CuCl2 (space group P21/c) / LDA (remark: doubtful) / mean atomic volume: 18 Å^3/atom [experiment: CuCl2 (C2/m): volume = 21.92 Å³/atom (diffraction)]
BaLaFeSnO6 (space group Pc) / PBEsol (remark: not the ground state) / mean atomic volume: 13 Å^3/atom
BaZn2As2 (space group P-3m1), -2% biaxial strain in the (0001) plane / PBEsol / mean atomic volume: 23 Å^3/atom [experiment: unstrained BaZn2As2 (Pnma): volume = 23.19 Å³/atom (diffraction)]
Co3Mo2Si4 (space group Imm2), +1.2% biaxial strain in the (001) plane / r²SCAN / mean atomic volume: 14 Å^3/atom